formula & space group & case & method & result & observed \\
\hline
cubic H$_{6}$NiRb$_{3}$ & Fm$\bar{3}$m & - & DFT-LDA & bulk modulus B 25 GPa & - \\
cubic CdPtSn & F$\bar{4}$3m & on the lattice of MgPtSn & r²SCAN & density of states N(E) averaged over approximately E$_{F}$ ± 0.2 eV 0.365 states/eV per atom; Fermi velocity averaged over the Fermi surface 11.53 10⁵ m/s; modulus of rigidity (Hill average) 27.33 GPa; E$_{Hill}$ 76.71 GPa; elastic modulus C$_{11}$ 166.7 GPa; elastic modulus C$_{12}$ 115.3 GPa & - \\
orthorhombic PtSi$_{4}$ & Ccce & at 2.5 GPa & HSE & computed VBM–CBM gap 0.00 eV & - \\
trigonal GaO$_{3}$Sn & P$\bar{3}$1m & on the lattice of AlSnO3 & vdW-DF3-opt1 & hole effective mass (harmonic mean over directions) 0.792 m₀ & - \\
trigonal Li$_{14}$Mn$_{2}$O$_{9}$ & P$\bar{3}$ & +3% biaxial strain in the (0001) plane, other dimensions held & rigid-ion Morse (force field) & strain energy 9.478 meV/atom; average in-plane stress (tensile positive) 4.873 GPa & - \\
monoclinic C$_{2}$F$_{4}$ & P2$_{1}$/c & at 4 GPa & HSE06+D3 & computed VBM–CBM gap 6.91 eV & - \\
orthorhombic Ag$_{7}$Ga & Fmmm & - & DFT-LDA & ΔH$_{f}$ -0.03 eV per atom & - \\
hexagonal GdH$_{3}$ & P6$_{3}$/mmc & -1% biaxial strain in the (0001) plane & HSE & computed VBM–CBM gap 0.00 eV & GdH3 (P-3c1): optical gap 2.55 eV (at an unstated temperature, by optical transmission, on a film) \\